Computed values

Within SevenNet-l3i5 (machine-learned potential), CuSiAsSe (#160) is found to have a volume of 21.5 Å³ per atom. Ga2Al2PAs3 (Fmm2) was studied in revPBE0+SOC, where its volume equals 22.5 Å³ per atom. AlPt2TiCa (#119) was studied in HSE06, where its volume equals 19.2 Å³ per atom. CuLaOTe (#129) was studied in HSE06, where its volume equals 20.6 Å³ per atom. ZnGaAlSO3 (P1) was studied in r2SCAN, where its volume equals 14.2 Å³ per atom. TiPdGe (F-43m) was studied in rSCAN, where its volume equals 17.2 Å³ per atom. In the lab, TiPdGe (P-62m) shows a volume of 15.52 Å³/atom (293 K, diffraction). CoMn2V3 (#123) was studied in r2SCAN (remark: doubtful: the cell isn't fully relaxed), where its volume equals 12.6 Å³ per atom. Within PBEsol, CaNaRb2F6 (#225) (under 6 GPa pressure) is found to have a volume of 15.3 Å³ per atom.